Simulation summary

Formula & Symmetry & Method & Formation enthalpy [eV/atom] & lab value \\
\hline
Ca3Fe2Ge3O12 garnet & - & r2SCAN+U & -2.44 & - \\
Ba(HF2)F & P4_2/mnm, no. 136 & r2SCAN+rVV10 & -3.20 & - \\
CsMnVO4 & F-43m, no. 216 & r²SCAN & -2.40 & - \\
CaTiF4 & I4_1/amd, no. 141 & r2SCAN+U & -3.80 & - \\
LaMg3N3 & P6_3/mmc, no. 194 & r²SCAN & -1.02 & - \\
TiFeSb & F-43m, no. 216 & GGA-PBE & -0.36 & - \\
Li4Ga3H12(BH4) & P1, no. 1 & r²SCAN & -0.19 & - \\
AgZn2InS4 & Pc & r²SCAN & -0.77 & - \\
ordered MnAs0.5P0.5 & Pmmn, no. 59 & r²SCAN & -0.49 & - \\
LaAuSi & I41md & r²SCAN & -0.92 & - \\
ZrIrBi & F-43m, no. 216 & r2SCAN+rVV10 & -0.78 & - \\
CsSbBr6 & R-3, no. 148 & r²SCAN & -0.92 & - \\
LaMnAgGe2 & I-4m2, no. 119 & r²SCAN & -0.56 & - \\
CsNaLu3F11 & P-6m2, no. 187 & GGA-PBE & -3.63 & - \\
AgBaLaTe3 & Cmcm, no. 63 & GGA-PBE & -1.35 & - \\
Mn3CoRh2As3 & Amm2 & r²SCAN & -0.44 & - \\
LiCrTcO4 & P4_122, no. 91 & r2SCAN+U & -2.13 & - \\
PrNi5 & P6/mmm, no. 191 & r²SCAN & -0.22 & formation enthalpy = -161 kJ/mol (298 K, aluminium solution calorimetry) \\
NaCu2TaSe4 & I-42m, no. 121 & vdW-DF-cx & -0.52 & - \\
Ag2GeS3 & Cmc2_1, no. 36 & r²SCAN & -0.30 & formation enthalpy = -198 kJ/mol (298 K, EMF) \\
K3Al3S4I4 & C2 & GGA-PBE & -1.16 & - \\
SrCoPd4 & Cmmm, no. 65 & r²SCAN & -0.31 & - \\
GeAsH & P3m1, no. 156 & r2SCAN+rVV10 & 0.07 & - \\
CsBa2Br4Cl & I4/mcm, no. 140 & r2SCAN+rVV10 & -2.49 & - \\
MnFe2O4 & Cm & r2SCAN+U & -1.78 & MnFe2O4 (Fd-3m): formation enthalpy = -1230 kJ/mol (298 K, thermochemical tables) \\
MgSnO2(OH)2 & P1, no. 1 & r2SCAN+rVV10 & -1.91 & - \\
Mn3RhC & Pm-3m, no. 221 & r²SCAN & -0.17 & - \\
AgGaGeTe4 & I-4, no. 82 & HSE06+D3 & -0.20 & - \\
NaBiV2O6 & P4mm, no. 99 & r2SCAN+rVV10 & -2.29 & - \\
Zr3Rh2IrSn3 & P-62m & r²SCAN & -0.81 & - \\
La9Ni2Sb8 & P31m, no. 157 & r²SCAN & -1.24 & - \\
CsInSnCl6 & P2_1, no. 4 & HSEsol & -1.43 & - \\